half-Heusler lithium zinc nitride; r²SCAN with spin-orbit coupling; bandgap computed using r2SCAN with SOC 1.04 eV [expt.: band gap = 1.98 eV (photoacoustic spectroscopy)]
Cs2TaOI5 (I4mm, No. 107); r²SCAN with spin-orbit coupling; bandgap computed using r2SCAN with SOC 0.99 eV